First-principles data

According to r2SCAN, CaMgTi2O6 in R3, No. 146 has a theoretical energy band gap of 4.0 eV. According to HSE06, InB3N4 in P-43m, No. 215 has a theoretical energy band gap of 4.6 eV. At the HSE03+SOC level, damiaoite (PtIn2) (uniaxial [110] strain of +2.25%) shows a theoretical energy band gap of 0.0 eV. According to HSE06, K2MgSnS4 in I-42m, No. 121 (fixed K2MgGeS4 cell) has a theoretical energy band gap of 3.8 eV. At the HSE06 level, KNa2Au3SbP in R3m shows a theoretical energy band gap of 0.7 eV. At the HSE12s level, Sr2Cu2Al in Immm, No. 71 (fixed Sr2Zn2Al cell) shows a theoretical energy band gap of 0.0 eV. According to TM, A15 Mo3Sn in Pm-3n, No. 223 (-1% (001) biaxial strain) has a theoretical energy band gap of 0.0 eV. At the PBEsol level, Ni2PdS4 in Cmmm, No. 65 (at p = 6 GPa) shows a theoretical energy band gap of 0.0 eV. At the HSE06 level, cadmium germanium phosphide chalcopyrite shows a theoretical energy band gap of 1.7 eV. In the lab, it shows a band gap of 1.72 eV. At the r2SCAN+SOC level, Hf3ZrGe4Sb4 in I4mm (at 2 GPa) shows a theoretical energy band gap of 0.0 eV. According to LDA, SnC5Si2 in Amm2, No. 38 has a theoretical energy band gap of 0.0 eV. At the GLLB-SC level, Na2BrCl in P4/mmm, No. 123 ((3+3) SL) shows a theoretical energy band gap of 8.3 eV. According to PBEsol, Ga4N3As in P3m1, No. 156 (+3% (10-10) biaxial strain) has a theoretical energy band gap of 0.0 eV. At the r2SCAN+D3(BJ) level, Nb3V3C5N in P4/mmm shows a theoretical energy band gap of 0.0 eV. At the WC level, LiLa2NbO6 in R3 shows a theoretical energy band gap of 3.6 eV. At the HSE06 level, cesium lead bromide in I4/mcm, No. 140 (+1.6% biaxial (110) strain at constant perpendicular cell length) shows a theoretical energy band gap of 2.6 eV. At the WC level, SnGeO4 in I-4m2, No. 119 shows a theoretical energy band gap of 1.3 eV. According to r2SCAN+rVV10, ZnN6 in C2, No. 5 has a theoretical energy band gap of 3.8 eV. At the PBEsol level, CsAlSe3 in Cc (+1.6% biaxial strain in the (001) plane, other dimensions held) shows a theoretical energy band gap of 1.7 eV. At the PBEsol level, Sn2GeSi9 in P3m1 (-1.2% uniaxial strain along [0001]) shows a theoretical energy band gap of 0.0 eV. According to LDA, MgBeSn2P2As2 in P1 has a theoretical energy band gap of 0.7 eV. According to HSE06, Cs2Hg3Zr2S8 in P-1, No. 2 has a theoretical energy band gap of 3.1 eV. According to r2SCAN, Nb2Co3Rh3 in Fmmm, No. 69 has a theoretical energy band gap of 0.0 eV. At the PBEsol+DMFT level, modified-fluorite ruthenium dioxide shows a theoretical energy band gap of 0.0 eV. In experiments on RuO2 (P42/mnm), the band gap is 0 eV (a metal, no gap). At the HISS level, Mn3Cu in Pm-3m (on the lattice of Mn3Pt) shows a theoretical energy band gap of 0.0 eV. At the r2SCAN0 level, fluorite-type radium fluoride shows a theoretical energy band gap of 9.0 eV. At the r2SCAN level, Ba3Ti2Se6 in I4/mmm shows a theoretical energy band gap of 0.0 eV. At the DD-r2SCANH level, RbZnI3 in Cmc2_1, No. 36 shows a theoretical energy band gap of 5.6 eV. At the HSE06 level, Mg2Zn5O7 in R3m, No. 160 shows a theoretical energy band gap of 2.8 eV. At the evGW0@r2SCAN level, Cs2Li2HfSe4 in C222, No. 21 shows a theoretical energy band gap of 4.5 eV. At the r2SCAN+D3(BJ)+SOC level, Ba3SrNb2O9 in P-3m1, No. 164 shows a theoretical energy band gap of 3.4 eV. At the TASK level, RbMg4Sb3 in P4/mmm, No. 123 shows a theoretical energy band gap of 1.8 eV.